DFT results

PtPd2Cu9 (P4/mmm); EAM (force field); bulk modulus K 125 GPa
hexagonal ErS2Tl (P6_3/mmc); DFT (PBEsol); mass per unit volume 7.379 g cm⁻³; mean distance to the closest neighbouring atom 2.816 angstrom; a 3.941 angstrom; lattice parameter c 14.58 angstrom; average distance from the Tl site to its 6 nearest neighbors 3.156 angstrom; vs experiment: ErS2Tl (alpha-NaFeO2 type, R-3m): density = 6.9 g/cm³
tetragonal In4IrLu5 (P4/mmm); r2SCAN meta-GGA; ΔEf -0.63 eV atom⁻¹
tetragonal InPd5Zr4 (P4/mmm), uniaxially strained by +1% along [110]; DFT (PBEsol); mean atomic volume 18.0 Å³/atom
tetragonal CoGa8La2 (P4/mmm), uniaxially strained by +2% along [100]; r2SCAN meta-GGA; mean atomic volume 19.9 Å³/atom
rhombohedral HfLu2O6Sr (R-3), (0001) in-plane biaxial strain of +2%, no out-of-plane cell relaxation; DFT (PBEsol); conduction-band effective mass 0.42 mₑ
MnCdZn2 (I4/mmm); DFT-LDA; bulk modulus K 108 GPa
tetragonal Au3Cr2Cu (P4/mmm); r2SCAN meta-GGA (remark: not the ground state); mean atomic volume 16.0 Å³/atom
rhombohedral GdKS2 (R-3m); DFT (PBEsol); maximum local spin moment 6.776 μ_B
LaAu4Pb3 (P4/mmm); PET-OMAD-S (machine-learned potential); ΔEf -0.18 eV atom⁻¹
orthorhombic Ge3Pt2Sc2 (Cmcm); r2SCAN meta-GGA; ΔEf -0.84 eV atom⁻¹
hexagonal MoNi5 (P-62m), external pressure of 5 GPa; r2SCAN meta-GGA; mean atomic volume 11.0 Å³/atom
cubic AlFe7 (Fm-3m); DFT (PBEsol); mass per unit volume 7.652 g cm⁻³; mean distance to the closest neighbouring atom 2.522 angstrom; a 7.132 angstrom; average distance from the Fe site to its 12 nearest neighbors 2.522 angstrom
C14H14Cl2N2O4Pt (C2/c), at 6 GPa; DD-r²SCANH; theoretical smallest valence-to-conduction band gap at the same k-point 4.611 eV
tetragonal Al2In2PSb3 (P-4m2); N12; stiffness matrix element C13 40.26 GPa; stiffness matrix element C33 81.76 GPa; stiffness matrix element C44 37.22 GPa; VRH Poisson's ratio 0.269; estimated Vickers hardness (empirical correlation) 4.436 GPa; speed of sound (longitudinal, polycrystalline) 4.377 km s⁻¹
BaSrMgLaTe4 (P2/m); HSE06 hybrid DFT; bulk modulus K 41 GPa
Ir, (110) in-plane biaxial strain of +3%; DFT-LDA; mean atomic volume 14.4 Å³/atom; vs experiment: unstrained Ir (Fm-3m): volume = 14.15 Å³/atom (diffraction)
chalcopyrite AgGaTe2, (001) in-plane biaxial strain of +1.5%; r2SCAN meta-GGA; mean atomic volume 30.9 Å³/atom; vs experiment: unstrained AgGaTe2 (I-42d): volume = 29.51 Å³/atom (diffraction)
cubic GeNi (P2_13), uniaxially strained by +2% along [111]; DFT-LDA (remark: doubtful: the average over energy may be far from the value at the Fermi level itself, and can even change the other way); electronic density of states near the Fermi level (within about 0.2 eV) 0.420 states/eV per atom
HfTiVTa2C5 (Pm); WC; electronic density of states near the Fermi level (within about 0.4 eV) 0.330 states/eV per atom
cubic BaO3Zr, (110) in-plane biaxial strain of -1%; DFT-LDA; average high-frequency dielectric constant 4.923; isotropically averaged refractive index n(λ → ∞) 2.219; vs experiment: unstrained BaO3Zr (Pm-3m): electronic permittivity = 4
tetragonal CaO3Sn (P4/mbm); r2SCAN meta-GGA; a 5.568 angstrom; lattice parameter c 4.073 angstrom; mass per unit volume 5.440 g cm⁻³; mean distance to the closest neighbouring atom 2.128 angstrom; vs experiment: CaO3Sn (perovskite type, Pnma): density = 5.572 g/cm³ (X-ray cell volume)
tetragonal CdH10K6Zn (I-42m), (001) in-plane biaxial strain of +2%, no out-of-plane cell relaxation; DFT (PBEsol); conduction-band effective mass 0.61 mₑ
tetragonal AlCu3Mn2 (P4mm); PET-OMat-S (machine-learned potential); ΔEf 0.00 eV atom⁻¹